First-principles data

Y2MgVO6 (P21/c)
functional: r2SCAN+U
remark: without LO-TO splitting
highest optical phonon frequency at Γ: 705 1/cm

Cu2CdSnSe2S2 (C2)
functional: r²SCAN
remark: without LO-TO splitting
highest optical phonon frequency at Γ: 325 1/cm

AgBaAsS3 (C2/m)
functional: r2SCAN+rVV10
remark: has imaginary modes; without LO-TO splitting
highest optical phonon frequency at Γ: 409 1/cm

Sr2GeS8O28 (P2_1/c)
functional: r²SCAN
remark: without LO-TO splitting
highest optical phonon frequency at Γ: 1436 1/cm

monoclinic fergusonite-type holmium niobate
functional: r²SCAN
remark: without LO-TO splitting
highest optical phonon frequency at Γ: 813 1/cm
observed: highest zone-centre phonon = 814 cm⁻¹ (fergusonite, monoclinic, powder, Raman)

Ba4KSb3O (I4/mcm)
functional: r2SCAN+rVV10
remark: without LO-TO splitting
highest optical phonon frequency at Γ: 295 1/cm

indium arsenide
functional: r2SCAN+rVV10
remark: without LO-TO splitting
highest optical phonon frequency at Γ: 213 1/cm
observed: highest zone-centre phonon = 217 cm⁻¹ (at room temperature, by Raman scattering)

ScCuNa2F7 (Pnma)
functional: r²SCAN
remark: without LO-TO splitting
highest optical phonon frequency at Γ: 582 1/cm

zinc antimonite (P4_2/mbc)
functional: r²SCAN
remark: without LO-TO splitting
highest optical phonon frequency at Γ: 740 1/cm
observed: highest zone-centre phonon = 676 cm⁻¹ (micro-Raman)

Be2Cr Laves phase
functional: r²SCAN
remark: without LO-TO splitting
highest optical phonon frequency at Γ: 797 1/cm

Ba6AsP3 (R3)
functional: r2SCAN+rVV10
remark: without LO-TO splitting
highest optical phonon frequency at Γ: 211 1/cm

Ca2CrSbO6 (P21/c)
functional: r2SCAN+U
remark: without LO-TO splitting
highest optical phonon frequency at Γ: 753 1/cm

zinc gallium telluride (I-42m)
functional: r2SCAN+rVV10
remark: without LO-TO splitting
highest optical phonon frequency at Γ: 231 1/cm

Zr8Y2O19 (P-4m2)
functional: r²SCAN
remark: has imaginary modes; without LO-TO splitting
highest optical phonon frequency at Γ: 695 1/cm

Sn3Ba4O10 (Cmce)
functional: r²SCAN
remark: without LO-TO splitting
highest optical phonon frequency at Γ: 789 1/cm

α-thorium silicate
functional: r²SCAN
remark: without LO-TO splitting
highest optical phonon frequency at Γ: 921 1/cm